ordered In₀.₇₅Ga₀.₂₅As₀.₇₅Sb₀.₂₅ (Amm2) was studied in HSE06, where its electron effective mass equals 0.02 m0. Within rev-vdW-DF2, InSeBr (P6₃mc) (remark: doubtful: the cell is unstable against strain in DFT) is found to have a bulk modulus B_0 of 24 GPa. ordered PbNb₀.₅Ta₀.₅O₃ (P4/mmm) (at 12 gigapascals) was studied in r2SCAN, where its volume change equals -5.234 %. B8 BaO (under biaxial strain of -3% in the (101̄0) plane, other dimensions fixed) was studied in HLE16, where its electron effective mass equals 0.67 m0. In experiments on unstrained BaO (phase not stated), the electron mass is 0.59 m_e (600 K, Hall mobility). Within r2SCAN, Ca₃Sc₂Cr₂As₂O₅ (I4/mmm) is found to have a DOS within ~0.4 eV of E_F of 0.231 states/eV per atom and a largest on-site spin moment of 3.134 μB. Co₂B (I4/mcm) (+1% strain applied along the [110] axis) was studied in r2SCAN, where its net spin moment equals 0.90 Bohr magnetons per atom. Measurements on unstrained Co2B (I4/mcm) find a saturation moment per atom of 0.5222 μB (single crystal, easy-axis spontaneous magnetization from Arrott-Belov plots). AuCu7 (Fm-3m) was studied in r2SCAN, where its DOS within ~0.2 eV of E_F equals 0.294 states/eV per atom, its Hill shear modulus equals 57.02 GPa, its modulus of elasticity (Hill average) equals 153.0 GPa, its elastic stiffness constant C11 equals 201.5 GPa, its elastic stiffness constant C12 equals 140.4 GPa and its elastic stiffness constant C44 equals 86.43 GPa. Within PBEsol, MnRhCoGe (F-43m) is found to have a calculated band-gap energy of 0.00 eV. Within MACE-MPA-0 (machine-learned potential), Ta12Os3Ir (I4/mmm) is found to have a mean atomic volume of 17.2 Å³/atom. Within r2SCAN, La₄FeCuCo₂Ge₈ (Cm) (-4.5% biaxial strain parallel to (001)) is found to have a mean atomic volume of 18.4 Å³/atom. Within TM, HfZrCo2Pd2Zn2 (P-4m2) is found to have a DOS within ~0.2 eV of E_F of 0.626 states/eV per atom. Within PET-OMAD-S+D3(BJ) (machine-learned potential), BiSF (P4/nmm) (lattice parameters set to YSF values) is found to have an elastic stiffness constant C44 of 51.13 GPa, a Poisson's ratio (Voigt–Reuss–Hill average) of 0.342, an isotropic aggregate V_P of 5.229 km s⁻¹, a speed of sound (shear waves, polycrystal) of 2.565 km s⁻¹ and a Debye temperature from elastic constants of 345.2 K.